First-principles data

1. WTeO6 [I4/m]: DFT-PBE energy of formation -1.44 eV/atom
2. galena (PbS) [Fm-3m], +1.2% uniaxial strain along [001]: PET-OMat-S (machine-learned potential) energy relative to the unstrained cell 1.302 meV/atom, uniaxial stress, positive in tension 1.274 GPa
3. zeta phase FeZn13, +1% (001) biaxial strain: DFT (LDA) net moment 0.04 μB/atom
4. PbHgSe2, 2D form, in-plane ε_xx = ε_yy = -1.5%: DFT-r2SCAN (remark: doubtful) electron affinity 5.14 eV
5. SiO2 [P6_222]: DFT (LDA) volume 13.4 Å³/atom; vs observed: volume = 13.23 Å³/atom (diffraction)
6. alpha′-CoFe: MACE-MPA-0 (machine-learned potential) energy relative to the Amm2 structure -58.08 meV/atom
7. MnFePd [P3m1], keeping the MnFeCo lattice: RPBE density of states within about 0.2 eV of the Fermi level 1.014 states/eV per atom, mean Fermi velocity 3.737 10⁵ m/s
8. PtNiSi4 [R-3m], 2.5 GPa: DFT-PBEsol lattice constant a 3.942 Å, lattice constant c 19.20 Å, density 7.060 g/cm³, mean distance to the nearest neighbour 2.352 Å, mean distance from the Pt site to its 8 nearest neighbours 2.460 Å